{"compound": "MoNbTi2O8", "space_group": "C2/m", "system": "(010) plane strained biaxially by -3%", "method": "DFT-r2SCAN", "magnetic moment [Bohr magnetons per atom]": 0.25}
{"compound": "W2Mo2Se3Te5", "space_group": "P3m1", "method": "rev-vdW-DF2", "a [Å]": 3.444, "unit-cell edge length c [Å]": 27.42, "theoretical density [g/cm^3]": 8.455, "average nearest-neighbour interatomic distance [Å]": 2.658, "minimum distance from Mo to its nearest neighbors [Å]": 2.562, "longest Mo–X distance (X = first-shell neighbor) [Å]": 2.725}
{"compound": "tungsten diarsenide (WAs2)", "space_group": "P63/mmc", "method": "DFT-PBE", "remark": "without LO-TO splitting", "highest Γ-point phonon frequency [cm-1]": 321}
{"compound": "Cu6SnSb", "space_group": "Pmm2", "system": "+3% uniaxial strain along [001]", "method": "DFT-r2SCAN", "theoretical band gap [eV]": 0.00}
{"compound": "InB2N2Sb", "space_group": "P3m1", "system": "at 6 GPa", "method": "r²SCAN+D3(BJ)", "near-Fermi-level density of states (DOS, window half-width ≈ 0.2 eV) [states/eV per atom]": 0.121}
{"compound": "Al2AsSb", "space_group": "P3m1", "system": "+1% uniaxial deformation along [0001]", "method": "DFT-r2SCAN", "me* [m_0]": 0.12}
{"compound": "trinickel boride (Ni3B)", "space_group": "Pnma", "system": "-1.2% uniaxial deformation along [010]", "method": "DFT-r2SCAN", "a [Å]": 5.180, "unit-cell parameter b [Å]": 6.478, "unit-cell edge length c [Å]": 4.352, "theoretical density [g/cm^3]": 8.500, "average nearest-neighbour interatomic distance [Å]": 2.012, "minimum distance from B to its nearest neighbors [Å]": 2.011, "measured": "Ni3B (Pnma): a = 5.222, b = 6.617, c = 4.392 Å (polycrystal, 293 K, Guinier powder X-ray diffraction, on the paper's own axes); unstrained Ni3B (Pnma): density 8.17 g/cm³ (298 K)"}
{"compound": "Ba2OI2", "space_group": "Cmmm", "method": "MACE-MPA-0+D3(BJ) (machine-learned potential)", "lowest zone-centre optic mode frequency (negative when imaginary) [cm-1]": 23.46}
{"compound": "TaRe2SnSe3S5", "space_group": "P3m1", "method": "DFT-PBE", "near-Fermi-level density of states (DOS, window half-width ≈ 0.4 eV) [states/eV per atom]": 0.593, "highest spin magnetic moment among all atomic sites [μB]": 0.095}
{"compound": "RuCu", "space_group": "Cmmm", "method": "DFT-PBEsol", "theoretical density [g/cm^3]": 10.69, "average nearest-neighbour interatomic distance [Å]": 2.551, "a [Å]": 2.693, "unit-cell parameter b [Å]": 4.333, "unit-cell edge length c [Å]": 4.381, "average of the 14 shortest interatomic distances from the Ru site [Å]": 2.729}
{"compound": "Mg2PtLi", "space_group": "P63/mmc", "method": "DFT-PBEsol", "near-Fermi-level density of states (DOS, window half-width ≈ 0.2 eV) [states/eV per atom]": 0.396}
{"compound": "YSc2In2N5", "space_group": "R3m", "system": "(0001) plane strained biaxially by +1.5%", "method": "DFT-PBE", "me* [m_0]": 0.59}
{"compound": "LuNaAsCl", "system": "nanosheet", "method": "PBE0@PBE", "remark": "doubtful", "ionization potential (IP) [eV]": 5.80}
{"compound": "half-Heusler ErNiSb", "space_group": "F-43m", "system": "-2.25% biaxial strain in the (001) plane, other dimensions held", "method": "PET-OMat-S (machine-learned potential)", "total energy per atom referenced to zero strain [meV atom⁻¹]": 16.74, "average in-plane stress (tensile positive) [GPa]": -6.196}
{"compound": "rock salt cadmium telluride", "method": "revPBE", "volume [Å³/atom]": 29.5, "measured": "CdTe (F-43m): volume 34.01 Å³/atom (diffraction)"}
{"compound": "HgMgS2", "space_group": "P3m1", "system": "-2% uniaxial deformation along [0001]", "method": "GW (G0W0 from PBE)", "theoretical Eg (direct) [eV]": 1.405}